Calculated properties

PdO2F5 (P1), at 0.5 GPa by DFT (LDA) → cell volume per atom 11.1 Å³ per atom
Hf4NbFe5 (P4/mmm), no spin by DFT-PBEsol → cell volume per atom 14.6 Å³ per atom
ordered TaReS3.5Te0.5 (P3m1) by vdW-DF3-opt1 → cell volume per atom 19.1 Å³ per atom
LaPdAuSn2 (P4/nmm), -0.75% uniaxial strain along [110] by vdW-DF-C09 → cell volume per atom 23.1 Å³ per atom
Ba3HfZr2As6 (C2/m) by DFT-PBEsol → cell volume per atom 25.7 Å³ per atom
MoCu3RuNi3 (Cm) by DFT-PBEsol → cell volume per atom 11.8 Å³ per atom
Heusler MnCo2Si (Fm-3m), +2.4% biaxial strain in the (001) plane by TM → cell volume per atom 11.1 Å³ per atom; vs measured: unstrained MnCo2Si (Fm-3m): volume = 11.09 Å³/atom (diffraction)
C2N2Se3 (Pnma) by SevenNet-l3i5+D3(BJ) (machine-learned potential) → cell volume per atom 20.3 Å³ per atom; vs measured: volume = 21.99 Å³/atom (diffraction)
C5H4P2O3Se2 (P-1) by r²SCAN+D4 → cell volume per atom 14.8 Å³ per atom
CaAgBi2 (P4/nmm) by HSE12 → cell volume per atom 27.2 Å³ per atom
H6InGaN2F6 (Cm), -1% biaxial strain in the (001) plane by PET-OMat-S+D3(BJ) (machine-learned potential) → cell volume per atom 10.0 Å³ per atom
Ti4AlN3 (P63/mmc) by HSE12s → cell volume per atom 11.0 Å³ per atom; vs measured: volume = 11.33 Å³/atom (diffraction)